Computed values

HfZrO4 [Pmmn], (010) surface, 3.6 Å film
functional: DFT (LDA)
remark: doubtful: it includes the strain energy of another functional's geometry
surface energy per unit area: 1.38 J/m²

ordered Mg0.5Zn0.5O, (001) film, about 11 Å thick, with Mn for the outermost Zn
functional: DFT-PBE
electronic DOS in a window of about ±0.2 eV centered on the Fermi energy: 0.043 states/eV per atom
spin polarization P close to the Fermi level: 60.31 %
maximum site-projected spin moment: 4.788 μ_B

ordered PdGe0.5Si0.5 [P21/m], (010) surface, 3.5 Å film
functional: PET-OMat-S (machine-learned potential)
surface energy per unit area: 0.93 J/m²

In2Al5PAs6 [P1], neutral As vacancy (site 4 of 6), 28-atom cell
functional: DFT-PBE
remark: doubtful
net spin magnetisation per cell: 0.335 μ_B
maximum site-projected spin moment: 0.022 μ_B

Ga5 In1 Se6 [Cm]
functional: PET-OMat-S+D3(BJ) (machine-learned potential)
remark: without LO-TO splitting
maximum zone-center phonon frequency (no LO-TO splitting): 291 1/cm

Co2 Si2 Zr1 [I4/mmm], neutral Zr antisite on the Co site (Zr(Co)), 25-atom cell
functional: revPBE
electronic DOS in a window of about ±0.4 eV centered on the Fermi energy: 0.544 states/eV per atom

orthorhombic MgSiN2 [Pna21], (100) surface, 10.6 Å film
functional: PW91
EA: 2.68 eV

Ag2 Bi1 Li4 Pb1 [R3m]
functional: DFT-PBEsol
atomic volume: 18.6 Å³/atom

Al1 As2 Ga2 P1 [Cm]
functional: DFT-PBEsol
atomic volume: 21.9 Å³/atom

Ru3Ir5 [Amm2], neutral Ru vacancy (site 1 of 3), 32-atom cell, Ir-rich
functional: DFT-r2SCAN
E_form: 1.42 eV

SnO2 (stannic oxide) [P6422]
functional: DFT-PBEsol
atomic volume: 22.5 Å³/atom
lab value: SnO2 (P42/mnm): volume = 11.92 Å³/atom (diffraction)

beta-Si3N4 [P63/m], (0001) surface, 4.4 Å film
functional: DFT (LDA)
theoretical VBM–CBM gap: 1.24 eV
lab value: bulk Si3N4 (amorphous): band gap = 5.0 eV (approximate value)

ordered KBa1.5Ca1.5 [R3m]
functional: DFT (LDA)
electronic DOS in a window of about ±0.4 eV centered on the Fermi energy: 1.449 states/eV per atom

Pt1 S2 Se4 Sn2 [Cm], sheet, 1 layer
functional: PBE+D3(BJ)
energy of cleavage: 0.39 J/m²

15R-zinc(II) sulfide, (11-20) surface, 3.8 Å film
functional: DFT-PBEsol
surface energy per unit area: 0.42 J/m²

Al4 As3 Ga1 Sb2 [Cm], In replacing Al (In(Al)) (next to 3 As and 1 Sb), 1 in 12
functional: DFT-r2SCAN
energy of substitution: 0.33 eV